Simulation summary

We ran DFT (PBEsol) on rhombohedral ordered Al1.5Ga0.5O3 [R3] (at 12 GPa) and found that its volume is 8 Å³/atom. When trigonal In2CO [P3m1] is calculated with SevenNet-l3i5 (machine-learned potential), the volume is 17 Å³/atom. When In2SeS [Pmn21] is calculated with MACE-MPA-0 (machine-learned potential), the volume is 27 Å³/atom. We ran DFT (PBE) on hexagonal Sn3Al [P-6m2] and found that its volume is 25 Å³/atom. When cubic EuPdCdIn [F-43m] is calculated with DFT (PBEsol), the volume is 22 Å³/atom. We ran CHGNet 0.3.0 (machine-learned potential) on tetragonal YBaCuCrO5 [P4mm] and found that its volume is 13 Å³/atom. We ran MACE-MPA-0+D3(BJ) (machine-learned potential) on orthorhombic ordered W0.75Mo0.25Se2 [Imm2] and found that its volume is 21 Å³/atom. When tetragonal MnRu2Al [I4/mmm] is calculated with DFT (PBEsol), the volume is 13 Å³/atom. When tetragonal MnFeNi6 [P4/mmm] is calculated with PET-OMat-S (machine-learned potential), the volume is 11 Å³/atom. When trigonal Ge2ScGaS5 [P3m1] (at 2 GPa) is calculated with rev-vdW-DF2, the volume is 19 Å³/atom. When Pt6GeSi2 [P-62m] is calculated with DFT (PBE), the volume is 15 Å³/atom. We ran revPBE on Mg2SSe [Pmn21] and found that its volume is 26 Å³/atom. We ran DFT (PBE) on tetragonal SrCaSn2O6 [P4/mmm] and found that its volume is 14 Å³/atom. When cubic Fe3Ge [Pm-3m] is calculated with WC, the volume is 12 Å³/atom. As measured, Fe3Ge (P63/mmc) has a volume of 12.21 Å³/atom (diffraction). When rhombohedral ordered ZrS1.5Se0.5 [R3m] is calculated with PBE+D3(BJ), the volume is 22 Å³/atom. When trigonal Sn2S2SeTe [P3m1] is calculated with PBE+D3, the volume is 26 Å³/atom. We ran TPSS on hexagonal molybdenum mononitride [P6_3mc] and found that its volume is 12 Å³/atom. When β-NiMn is calculated with DFT (PBE), the volume is 12 Å³/atom. Experimentally, it has a volume of 13.23 Å³/atom (diffraction). When tetragonal NaAlTe2 [I4/mcm] (-1% biaxial strain in the (001) plane) is calculated with DFT (PBE), the volume is 30 Å³/atom. When Ba2SnPbO6 [Fm-3m] (+1% biaxial strain in the (001) plane) is calculated with PET-MAD-S 1.6+D3(BJ) (machine-learned potential), the volume is 15 Å³/atom. We ran WC on orthorhombic Ru2WVO8 [Cmmm] and found that its volume is 10 Å³/atom. When monoclinic carbon dioxide [C2/c] is calculated with PBEsol+D3, the volume is 8 Å³/atom. Experiment gives CO2 (Pa-3) a volume of 14.82 Å³/atom (150 K, diffraction). When tetragonal ordered Hf0.5Ti0.5O2 [I-4m2] is calculated with DFT (PBE), the volume is 13 Å³/atom. We ran DFT (PBEsol) on tetragonal indium monosulfide [I4/mcm] (+1.5% uniaxial strain along [110]) and found that its volume is 24 Å³/atom. Measurements on unstrained InS (Pnnm) find a volume of 23.29 Å³/atom (diffraction).